First-principles data

[r2SCAN+D4] orthorhombic SbOCl (Pnma): computed band-gap energy = 3.19 eV
[HSE06] tetragonal K2ZnSiO4 (I-4): computed band-gap energy = 5.46 eV
[HSE06] monoclinic TlAg3Se2 (C2/m): computed band-gap energy = 1.07 eV
[an optimally tuned hybrid with spin-orbit coupling] BeGeN2 (Pmc21): computed band-gap energy = 5.40 eV; vs experiment: band gap 4.9 eV (powder, diffuse reflectance)
[HSE06] GeF4 (I-43m): computed band-gap energy = 8.07 eV
[HSE06] monoclinic BaZn2Cl6 (P2): computed band-gap energy = 5.86 eV
[PBE] tetragonal LaIrB (I41md): computed band-gap energy = 0.00 eV
[HSE06] orthorhombic Bi2O2(TeO3) (Aem2): computed band-gap energy = 3.22 eV; vs experiment: band gap 3.21 eV